Simulation summary

We ran LDA on W4S3Te5 (space group P3m1) and found that its formation energy per atom is -0.38 eV/atom.

We ran PBEsol on GeSi4C5 (space group P3m1, trigonal) and found that its cell volume per atom is 10.7 Å³/atom.

When AlGa5As6 (space group P3m1, trigonal) (uniaxial [1-100] strain of -1.6%) is calculated with PBE, the average lateral strain is 0.380 %.

When Fe3CoNi (space group R3m) (at 1.5 GPa) is calculated with PBEsol (remark: doubtful), the DOS within ~0.2 eV of EF is 1.452 states/eV per atom.

We ran SevenNet-l3i5 (machine-learned potential) on Ta2LiKO6 (space group R3, rhombohedral) (ε_biax = +1.5% in the (0001) plane) and found that its energy relative to the unstrained structure is 4.168 meV/atom and its ⟨σ∥⟩ (tension positive) is 3.761 GPa.

When TiMg2GeO6 (space group R3, rhombohedral) (ε_biax = +1% in the (0001) plane) is calculated with PBEsol, the energy relative to the unstrained structure is 2.337 meV/atom and the ⟨σ∥⟩ (tension positive) is 4.048 GPa.

We ran rigid-ion Morse (force field) on ZnSiO3 (space group C2/m, monoclinic) (uniaxial [010] strain of +3%) (remark: doubtful: it relaxed to a cell whose proportions differ from the given one's by over 8%) and found that its lowest optical-branch frequency at the BZ center (negative for an imaginary mode) is 109.3 cm-1.

We ran LDA on Al2GaIn3Sb6 (space group Cm, monoclinic) (uniaxial [100] strain of +2.4%) and found that its energy relative to the unstrained structure is 4.379 meV/atom and its axial stress under uniaxial loading (tensile positive) is 1.817 GPa.

When willemite-II Si3N4 (ε_biax = +2.4% in the (111) plane) is calculated with GFN1-xTB (tight binding) (remark: doubtful), the directionally averaged hole effective mass (harmonic mean) is 2.373 m₀.

When WSiC2 (space group P3m1, trigonal) is calculated with PBEsol, the cell volume per atom is 11.4 Å³/atom.

When GaInSe2 (space group I222, orthorhombic) is calculated with PBEsol, the a is 6.470 angstrom, the b-axis length is 7.726 angstrom, the c-axis length is 7.779 angstrom, the mass density is 5.851 g/cm³ and the mean nearest-neighbour distance is 2.664 angstrom.

We ran PBEsol on CoRu (space group R-3m) (remark: not the ground state; doubtful) and found that its net magnetization is 0.44 Bohr magnetons per atom.

When 2H-WSSe (space group P6_3mc, hexagonal) is calculated with LDA, the computed E_gap is 0.75 eV. In the lab, WSSe (P3m1) shows an optical gap of 1.84 eV (film, 1 layer, photoluminescence band centre).

We ran LAK on TiPdGe (space group P4/nmm) and found that its DOS within ~0.2 eV of EF is 0.718 states/eV per atom.

When PtK2C2 (space group P-3m1, trigonal) is calculated with r2SCAN, the cell volume per atom is 23.7 Å³/atom.

When Sb4S3Se3 (space group P2/m) is calculated with LDA, the cell volume per atom is 25.3 Å³/atom.

We ran PBEsol on a 2D slab of Sn2SeTe (in-plane strain: +3%, biaxial) (remark: doubtful: the k-points may have missed a band edge, or a crossing of bands) and found that its ionization potential is 4.42 eV.

When ZnHgCdS3 (space group P3m1, trigonal) (ε_biax = -2.4% in the (0001) plane) is calculated with PBEsol, the a is 3.919 angstrom, the c-axis length is 10.12 angstrom, the mass density is 5.851 g/cm³, the mean nearest-neighbour distance is 2.406 angstrom, the shortest center-to-vertex distance in the Cd coordination polyhedron is 2.486 angstrom and the d_max from Cd to its first coordination shell is 2.507 angstrom.

When AgMgCaN (space group F-43m, cubic) is calculated with mBJ (remark: doubtful: the gap is so narrow that the bands may be crossed or inverted), the computed smallest valence-to-conduction band gap at the same k-point is 0.034 eV.

When InGaAlSb3 (space group P3m1) is calculated with MACE-MPA-0 (machine-learned potential), the formation energy per atom is -0.13 eV/atom.

When YAH (AlYO3) is calculated with r2SCAN, the cell volume per atom is 11.8 Å³/atom. Measurements on AlYO3 (P63/mmc) find a volume of 12.34 Å³/atom (diffraction).

We ran r2SCAN on TlAsF6 (space group R-3, rhombohedral) (remark: doubtful) and found that its directionally averaged hole effective mass (harmonic mean) is 3.192 m₀.

We ran PBE+D3(BJ) on SnHfCl8 (space group P2, monoclinic) and found that its cell volume per atom is 27.4 Å³/atom.

When Mo3ReS8 (space group Imm2) (-1.2% uniaxial strain along [100]) is calculated with GFN1-xTB (tight binding) (remark: doubtful: it relaxed to a cell whose proportions differ from the given one's by over 8%), the cell volume per atom is 17.6 Å³/atom.

We ran rVV10 on NiPtGeSi (space group Pmn2_1, orthorhombic) (uniaxial [010] strain of +3%) and found that its DOS within ~0.2 eV of EF is 0.272 states/eV per atom.

When SiGe (space group R-3m) is calculated with GFN1-xTB (tight binding), the lowest optical-branch frequency at the BZ center (negative for an imaginary mode) is 64.61 cm-1.

We ran PBEsol on La3Ta2N3O4 (space group I-4m2) and found that its cell volume per atom is 13.9 Å³/atom.

When SbAlP2 (space group P-4m2) is calculated with r2SCAN+D3(BJ), the computed E_gap is 0.00 eV.

We ran MACE-MPA-0+D3(BJ) (machine-learned potential) on 3C-SiC (space group F-43m) and found that its ΔE (vs. R3m phase) is -1.39 meV/atom.

We ran PBE+U on Sn3Gd14As12 (space group R3, rhombohedral) and found that its net magnetization is 3.56 Bohr magnetons per atom.

When BeZnO2 (space group P3m1) is calculated with r2SCAN+D3(BJ), the cell volume per atom is 9.2 Å³/atom.

When Be3CdS2Te2 (space group R3m) is calculated with B3LYP, the computed smallest valence-to-conduction band gap at the same k-point is 2.615 eV.